First-principles data

W3Ti2N5 [No. 187], neutral vacancy on the N sublattice (V_N) (site 3 of 3), 40-atom supercell
functional: HSE
DOS within ~0.4 eV of E_F: 0.241 states/eV per atom

Al2MoZr3N2 [No. 156]
functional: r²SCAN
length of lattice vector a: 3.195 Å
lattice parameter c: 14.05 Å
density: 6.039 g/cm³
average nearest-neighbor distance: 2.379 Å
shortest interatomic distance: 2.140 Å

GaCr8Ta3 [No. 156], neutral vacancy on the Cr sublattice (V_Cr) (site 1 of 4), relative to the pure elements, supercell of 36 atoms
functional: HSE
remark: doubtful: it includes the strain energy of another functional's geometry
E_form: 2.20 eV

TaTi3C2 [No. 166]
functional: r²SCAN
DOS within ~0.4 eV of E_F: 0.657 states/eV per atom

LuB2C [No. 55]
functional: r2SCAN+D4
cell volume per atom: 10.0 Å³ per atom

fergusonite-type MoCaO4
functional: HSE
theoretical largest energy gap near the Fermi level: 5.065 eV
theoretical E_LUMO − E_HOMO: 5.065 eV
experiment: MoCaO4 (tetragonal scheelite, I41/a): band gap 4.5 eV (single crystal, optical absorption)

Hf3ZrIn3 [P63/m]
functional: r²SCAN
length of lattice vector a: 8.405 Å
lattice parameter c: 5.030 Å
density: 10.48 g/cm³
average nearest-neighbor distance: 2.948 Å
shortest interatomic distance: 2.923 Å

Ga7Ag [No. 225], neutral H at an interstitial site (H_i), 32-atom supercell
functional: GGA-PBEsol
remark: doubtful
DOS within ~0.4 eV of E_F: 0.393 states/eV per atom

Ga2Mg2S5 [No. 164], 2D slab, 2-layer-thick film
functional: r2SCAN+rVV10
theoretical band gap: 1.87 eV

Al2Cu4AgNi [No. 160]
functional: GGA-PBEsol
softest optical mode frequency at q = 0 (negative if unstable): 70.56 cm⁻¹

MoTa2N3 [No. 187]
functional: HSE
DOS within ~0.2 eV of E_F: 0.317 states/eV per atom

K2N2O5 [P1], neutral O vacancy (site 5 of 5), 54-atom cell
functional: B3PW91
remark: doubtful
theoretical largest energy gap near the Fermi level: 2.551 eV

trigonal Se [P3121], Mo substituting for Se, 5.56% Mo
functional: LDA
net spin magnetic moment per cell: 0.001 μB
maximum atom-resolved spin moment: 0.000 μB

Zn2Sn3MgO6 [No. 8], neutral vacancy on the Sn sublattice (V_Sn) (site 3 of 3), relative to the pure elements, supercell of 24 atoms
functional: HSE06+D3(BJ)
remark: doubtful: it includes the strain energy of another functional's geometry
E_form: 4.77 eV

Ta2O5 [No. 59], substitutional Cr impurity at the Ta site (Cr_Ta), doped with 6.25% chromium
functional: HSE
length of lattice vector a: 3.825 Å
lattice parameter b: 12.88 Å
lattice parameter c: 3.877 Å
average distance from the dopant site to its 6 nearest neighbors: 1.873 Å
relative change in volume per atom: -0.939 %

Au2Cs3I [No. 123], substitutional Cl impurity at the I site (Cl_I), 1 out of 4
functional: GGA-PBEsol
theoretical largest energy gap near the Fermi level: 1.511 eV
theoretical E_LUMO − E_HOMO: 1.511 eV

Ti2Hf2N3 (001) surface [No. 12], 15.2 Å thick film
functional: GGA-PBEsol
surface formation energy: 2.27 J m⁻²

3R β-CuCNS [No. 160], substitutional Ni impurity at the Cu site (Ni_Cu), 1 out of 8
functional: r²SCAN
ΔE_sub: 0.50 eV

CaTl3 [Pm-3m], (111) surface, 22.0 Å film
functional: r²SCAN
DOS within ~0.2 eV of E_F: 0.548 states/eV per atom

CuIrMg3 [No. 63]
functional: r²SCAN
cell volume per atom: 16.2 Å³ per atom

Pt2Cu, (0001) film, about 13 Å thick, with Pd for the outermost Pt
functional: PBEsol+SOC
theoretical band gap: 0.00 eV

MoIr4Rh2Ga [P4/mmm]
functional: PET-MAD-S 1.6 (machine-learned potential)
cell volume per atom: 14.1 Å³ per atom

TiAl3, (111) film, about 9 Å thick
functional: r²SCAN
work function Φ: 4.42 eV

Zn4HgSe2Te3 (11-20) surface [No. 160], 8.5 Å thick film
functional: r²SCAN
electron affinity: 3.75 eV

Au2Pd5Sb (100) surface [No. 139], 8.2 Å thick film
functional: HSE
remark: doubtful
DOS within ~0.2 eV of E_F: 0.344 states/eV per atom

Os3YB2 [No. 191], neutral Os antisite on the Y site (Os_Y), relative to the pure elements, supercell of 36 atoms
functional: r²SCAN
E_form: 3.45 eV

SnNiAuIn [No. 12]
functional: HSEsol
DOS within ~0.2 eV of E_F: 0.376 states/eV per atom

MnB2 [P6/mmm]
functional: HISS
remark: not the ground state
DOS within ~0.4 eV of E_F: 0.229 states/eV per atom
near-E_F spin polarization: 55.75 %
maximum atom-resolved spin moment: 3.222 μB
experiment: ordered moment 2.6 μB (powder, for Mn, neutron diffraction)

Nb2Cu3O8 [No. 2], substitutional Mo impurity at the Nb site (Mo_Nb), 1 out of 4
functional: HSE
remark: not the ground state; doubtful: it includes the strain energy of another functional's geometry
ΔE_sub: 3.30 eV

Mg2CdZn2Se5 [I-4m2]
functional: PBEsol+D3
effective mass of electrons: 0.13 m_e

CaCu3Sn4O12 [Im-3], Se substituting for O, 1 in 24
functional: HSE
theoretical largest energy gap near the Fermi level: 2.171 eV
theoretical E_LUMO − E_HOMO: 2.171 eV
net spin magnetic moment per cell: 6 μB
maximum atom-resolved spin moment: 0.762 μB

Al4NiPt2Cu [No. 47]
functional: r2SCAN+rVV10
DOS within ~0.4 eV of E_F: 0.284 states/eV per atom